HSE03 run on B2NP (space group R3m, No. 160) finished: theoretical direct gap E_g,dir = 2.167 eV
PBE run on SnGeS2, sheet finished: theoretical direct gap E_g,dir = 1.842 eV
PBEsol run on hexagonal tungstia (space group P6/mmm, No. 191) finished: theoretical direct gap E_g,dir = 1.362 eV; vs measured: WO3 (P21/c): smallest direct gap = 3.5 eV (direct optical gap, photoelectrochemical)
HSE06@PBE run on BaF6Te (space group Fdd2, No. 43) finished: theoretical direct gap E_g,dir = 7.171 eV
PBEsol run on Al4SSeTe2 (space group P3m1, No. 156), +1.6% equibiaxial strain in (0001) finished: theoretical direct gap E_g,dir = 0.806 eV
PBE run on HfZrCl8 (space group P2) finished: theoretical direct gap E_g,dir = 3.645 eV
HSE06@PBE run on Mg8S7Se (space group P3m1, No. 156), +1% strain along the [0001] axis, no transverse cell relaxation finished: theoretical direct gap E_g,dir = 3.637 eV
r2SCAN run on Ca4SbAs (space group I4mm) (remark: doubtful: the gap is so narrow that the bands may be crossed or inverted) finished: theoretical direct gap E_g,dir = 0.126 eV
PBEsol run on Mg2N2O7 (space group C2/m, No. 12) finished: theoretical direct gap E_g,dir = 0.458 eV
PBE run on magnesium cadmium oxide (Mg4CdO5) (space group R-3m, No. 166) finished: theoretical direct gap E_g,dir = 2.370 eV
HSE06 run on BaBiNaO6Ti (space group F-43m, No. 216) finished: theoretical direct gap E_g,dir = 1.976 eV
LDA run on GeSc2SeTe3 (space group Imm2), -1.5% uniaxial strain along [010] (remark: doubtful: the gap is so narrow that the bands may be crossed or inverted) finished: theoretical direct gap E_g,dir = 0.102 eV
PBE run on zinc metagermanate (space group R3c, No. 161), same cell size and shape as ZnSnO3 finished: theoretical direct gap E_g,dir = 0.299 eV
mBJ run on orthorhombic lead(II) zirconate finished: theoretical direct gap E_g,dir = 3.792 eV
PBE0@PBE run on tetragonal bismuth(III) oxyiodide (space group P4/nmm, No. 129) finished: theoretical direct gap E_g,dir = 3.245 eV; vs measured: smallest direct gap = 1.94 eV (298 K, optical absorption)
PBE0@PBE run on K3NaS2O8 (space group P-3m1), +1.2% biaxial strain in the (10-10) plane finished: theoretical direct gap E_g,dir = 8.206 eV
PBE run on tetragonal hafnium(IV) oxide, -3% equibiaxial strain in (001), other strain components zero finished: theoretical direct gap E_g,dir = 4.755 eV; vs measured: unstrained HfO2 (phase not stated): smallest direct gap = 5.9 eV
LDA run on Ag2KInF6 (space group Fm-3m) finished: theoretical direct gap E_g,dir = 2.480 eV
LDA run on Ge2Si (space group C2/m), at 4 GPa finished: theoretical direct gap E_g,dir = 1.006 eV
PBE run on barium bismuth tantalum oxide (Ba2BiTaO6) (space group I4/m, No. 87), same cell size and shape as Sr2BiTaO6 finished: theoretical direct gap E_g,dir = 2.460 eV; vs measured: Ba2BiTaO6 (R-3): band gap = 3.2 eV (film, 40 nm, optical absorption)
PBE+D3 run on In2SSe (space group P-3m1, No. 164) finished: theoretical direct gap E_g,dir = 0.421 eV
HSE06 run on CsBr (space group Pm-3m), on the lattice of TlBr finished: theoretical direct gap E_g,dir = 5.771 eV; vs measured: unstrained CsBr (CsCl type, Pm-3m): band gap = 7.3 eV (mostly low-temperature values)
LDA run on Hf3SnO8 (space group P-43m) finished: theoretical direct gap E_g,dir = 3.988 eV
r2SCAN run on Cl2H4MgO2 (space group C2/m, No. 12) finished: theoretical direct gap E_g,dir = 6.167 eV
PBE run on In4STe3 (space group Cmmm, No. 65) (remark: doubtful: the gap is so narrow that the bands may be crossed or inverted) finished: theoretical direct gap E_g,dir = 0.128 eV
PBE run on hexagonal lanthanum sesquioxide (space group P-3m1, No. 164) finished: theoretical direct gap E_g,dir = 3.959 eV; vs measured: La2O3 (C-form, Ia-3): optical gap = 5.6 eV (film, onset of strong absorption, UV absorption edge)
GLLB-SC run on anatase-type SnO2 (space group I41/amd) finished: theoretical direct gap E_g,dir = 4.233 eV; vs measured: SnO2 (tetragonal, P42/mnm): band gap = 3.6 eV
HSE06 run on scandium aluminum nitride (Sc2AlN3) (space group P-3m1, No. 164), +2% strain along the [11-20] axis, no transverse cell relaxation finished: theoretical direct gap E_g,dir = 2.486 eV
PBE run on ditantalum pentoxide (space group I4/mmm, No. 139) finished: theoretical direct gap E_g,dir = 1.691 eV; vs measured: Ta2O5 (Amm2): band gap = 4.0 eV (powder, diffuse reflectance)
PBEsol run on C6GeSi5 (space group P3m1, No. 156), same cell size and shape as SnSi5C6 finished: theoretical direct gap E_g,dir = 3.004 eV
rSCAN run on zinc-blende GeSi finished: theoretical direct gap E_g,dir = 2.087 eV
HSE06 run on cadmium titanium chloride (CdTiCl6), atomically thin sheet, both in-plane lattice constants changed by +2.4% finished: theoretical direct gap E_g,dir = 3.396 eV